First-principles data

- Hf₅CuGe₃ [P6₃/mcm, No. 193]: r2SCAN total magnetic moment per atom 0.00 Bohr magnetons per atom
- Ag13Zn2 [P-1], (1-11) surface: r2SCAN surface energy 0.95 J m-2
- Ba2V2O7 [P-1]: r2SCAN depth of the electron polaron state below the conduction band minimum 1.86 eV, stabilization energy due to electron self-trapping 0.82 eV
- Na₂Sc₂₄Sb₆N₂₁ [P-31m, No. 162]: r2SCAN E_form -1.84 eV/atom
- PrNi₂Sb₂ [P4/nmm, No. 129], (112) face, without spin polarization: r2SCAN electron work function 4.09 eV
- BaZr₂Si₂O [Pmmn, No. 59]: r2SCAN E_form -1.48 eV/atom
- Cd2TeO5 [Cmcm], (001) surface: r2SCAN surface energy 0.68 J m-2
- TeS [P3₂21, No. 154]: HSE06+D3 theoretical bandgap 1.04 eV
- Ti₂TlC MAX phase: r2SCAN total magnetic moment per atom 0.00 Bohr magnetons per atom
- Y₄PoTe₅ [F222, No. 22]: r²SCAN+rVV10 E_form -1.63 eV/atom
- InPO₄ [P3₁21, No. 152]: r2SCAN bulk modulus K 20 GPa; vs lab value: InPO4 (Cmcm): bulk modulus = 97 GPa (powder, synchrotron XRD in a diamond anvil cell)
- NaMgSbO₄ [I-42d, No. 122]: r2SCAN V/N 12.1 A^3/atom